crystal  symmetry  case  measured  functional  remark  highest phonon wavenumber at q = 0 (without LO–TO splitting) [cm⁻¹]
MoFe<sub>5</sub>  C2/m  -  -  DFT-PBEsol  without LO-TO splitting  317
InBiO<sub>4</sub>  Cmmm  +0.75% isotropic strain within the (001) plane  -  DFT-r2SCAN  without LO-TO splitting  668
In3AlP3As  Amm2  -2.4% biaxial strain in the (010) plane  -  DFT-PBEsol  without LO-TO splitting  407
Ga<sub>2</sub>S<sub>2</sub>Te  Cc  uniaxial strain ε = +3% along [100]  -  DFT-r2SCAN  without LO-TO splitting  385
wurtzite Si<sub>0.5</sub>Ge<sub>0.5</sub>  -  +2.4% shear, axes [11-20] and [0001]  Si0.5Ge0.5 (diamond-type random alloy, Fd-3m): highest zone-centre phonon = 490 cm⁻¹ (film, 300 K, Raman scattering)  PET-OMat-S (machine-learned potential)  without LO-TO splitting  398
Ti<sub>2</sub>VB<sub>2</sub>  P4/mbm  -  -  DFT-HSE06  without LO-TO splitting  703
Sn<sub>3</sub>S<sub>5</sub>Se  Cm  -  -  PET-MAD-S 1.6+D3(BJ) (machine-learned potential)  without LO-TO splitting  342
W2RhAl  I4/mmm  -  -  DFT-PBEsol  without LO-TO splitting  334